Computed values

DFT-PBEsol predicts that Cs2PtC2 (space group P-3m1) (remark: without LO-TO splitting) has a highest zone-center phonon frequency of 1796 cm⁻¹. When it is measured, the highest zone-centre phonon is 1835 cm⁻¹ (powder, Raman). DFT-PBEsol predicts that Al3Sb2As (space group P3m1) has a mean electron effective mass of 0.10 electron masses. GFN1-xTB (tight binding) gives Chevrel-phase Mo6InSe8 (space group R-3) (+2% biaxial strain in the (0001) plane, other dimensions held) a density of states within about 0.4 eV of the Fermi level of 0.796 states/eV per atom, an energy relative to the unstrained cell of 8.334 meV/atom and a mean in-plane stress, positive in tension of 2.755 GPa. DFT-PBEsol gives CaSnO2S (space group P4/mmm) a volume of 16.5 Å³ per atom. MACE-MPA-0 (machine-learned potential) predicts that Hf4W2BN (space group P-3m1) has an elastic constant C11 of 165.0 GPa, an elastic constant C12 of 184.8 GPa, an elastic constant C13 of 127.2 GPa, an elastic constant C33 of 258.2 GPa and an elastic constant C44 of 33.59 GPa. DFT-PBE gives alpha-quartz SiO2 (space group P3121) (under biaxial strain of -1.5% in the (0001) plane) (remark: doubtful) a hole mass (harmonic mean over directions) of 3.442 m_e. GFN1-xTB (tight binding) predicts that InGa2N3 (space group P3m1) (+2% biaxial strain in the (0001) plane) has an energy relative to the unstrained cell of 6.014 meV/atom and a mean in-plane stress, positive in tension of 3.276 GPa. DFT-PBE predicts that α-GaHO2 (space group Pnma) has a formation energy of -1.55 eV per atom. In the lab, GaHO2 (Pnma) shows a formation enthalpy of -1.827 eV/atom (powder, from solubility measurements and heat-capacity entropy). r²SCAN+rVV10 gives Ba2PbTiO6 (space group Fm-3m) (remark: doubtful) a hole mass (harmonic mean over directions) of 1.212 m_e. PET-OMat-S (machine-learned potential) predicts that AgAu2 (space group Immm) (under biaxial strain of -4.5% in the (001) plane, other dimensions fixed) (remark: without LO-TO splitting) has a highest zone-center phonon frequency of 168 cm⁻¹. SCAN gives Cd3B2Pb3C2 (space group P-6m2) (at a pressure of 12 GPa) a density of states within about 0.2 eV of the Fermi level of 0.311 states/eV per atom. DFT-PBE predicts that Nd2VCrO6 (space group P4/mmm) has a volume of 11.5 Å³ per atom. DFT-PBE predicts that CaMg4Y (space group F-43m) has a formation energy of -0.11 eV per atom. DFT-PBE gives FeCo2Ni (space group P4/mmm) a density of 8.712 g/cm³, a mean distance to the nearest neighbour of 2.493 Å, a lattice constant a of 3.525 Å, a lattice constant c of 3.564 Å and a mean distance from the Co site to its 12 nearest neighbours of 2.502 Å. DFT-r2SCAN gives TaNb2C3 (space group P-6m2) (under biaxial strain of +2.4% in the (0001) plane) a calculated band gap of 0.00 eV. DFT-PBEsol predicts that Pb2TiSnO6 (space group Pmm2) has a lattice constant a of 3.994 Å, a lattice constant b of 7.932 Å, a lattice constant c of 4.138 Å, a density of 8.575 g/cm³ and a mean distance to the nearest neighbour of 2.047 Å. BLYP gives ordered W0.25Mo0.75N (space group P63mc) (at a pressure of 5 GPa) a density of states within about 0.4 eV of the Fermi level of 0.398 states/eV per atom. DFT-PBE gives Al8C3N4 (space group R-3m) (at a pressure of 2.5 GPa) a density of states within about 0.4 eV of the Fermi level of 0.095 states/eV per atom. PBEsol+D3 gives BAlAsBi (space group R3m) a calculated band gap of 0.43 eV. MEAM (force field) predicts that CsCl-type PtAl (under biaxial strain of +1.5% in the (001) plane, other dimensions fixed) has an energy relative to the unstrained cell of 9.246 meV/atom and a mean in-plane stress, positive in tension of 6.688 GPa. vdW-DF-cx gives RbSr3AsSe2 (space group P4/mmm) a density of states within about 0.2 eV of the Fermi level of 0.195 states/eV per atom, a shear modulus (Hill average) of 18.18 GPa, a Young's modulus (Hill average) of 46.33 GPa, an elastic constant C11 of 79.73 GPa, an elastic constant C12 of 5.41 GPa and an elastic constant C13 of 9.38 GPa. MACE-MPA-0 (machine-learned potential) predicts that MgAg2SiO4 (space group I-4) has a volume of 13.6 Å³ per atom. DFT-PBE gives Fe2OF3 (space group Cmcm) (under biaxial strain of +1% in the (001) plane, other dimensions fixed) (remark: not the ground state) a net magnetic moment of 1.50 μB per atom. PET-MAD-S 1.6 (machine-learned potential) predicts that HfZrTi2O8 (space group Cmm2) (+0.5% [100] uniaxial strain) has a lowest optical phonon at the zone centre (negative if imaginary) of 43.73 cm⁻¹. DFT-PBEsol predicts that Ti2Ta3Nb3C4 (space group P3m1) (-1.5% [0001] uniaxial strain) (remark: doubtful) has a density of states within about 0.4 eV of the Fermi level of 0.579 states/eV per atom. DFT (LDA) gives AlBN2 (space group Cm) (at 12 GPa) (remark: doubtful) a hole mass (harmonic mean over directions) of 0.999 m_e. MACE-MPA-0 (machine-learned potential) gives NaBiSe2 (space group R-3m) a volume of 27.7 Å³ per atom. optB88-vdW predicts that CsKHCl (space group P4mm) (+1.2% [001] uniaxial strain) has a mean electron effective mass of 0.86 electron masses. SevenNet-0 (machine-learned potential) predicts that ordered K0.8Na0.2Cl (space group Immm) (at a pressure of 4 GPa) has a volume of 26.2 Å³ per atom. SevenNet-l3i5 (machine-learned potential) gives ScWSiGe (space group Pmc21) (remark: doubtful: it relaxed to a cell whose proportions differ from the given one's by over 8%) a shear modulus (Hill average) of 52.10 GPa and a Young's modulus (Hill average) of 141.0 GPa. DFT-PBEsol gives Sc2AlN3 (space group Immm) (under biaxial strain of +1.5% in the (001) plane) a hole mass (harmonic mean over directions) of 0.429 m_e, an energy relative to the unstrained cell of 6.928 meV/atom and a mean in-plane stress, positive in tension of 7.240 GPa. DFT-PBE predicts that YIn2GaN4 (space group I4/mmm) (lattice parameters set to YSc2GaN4 values) has a calculated band gap of 0.29 eV.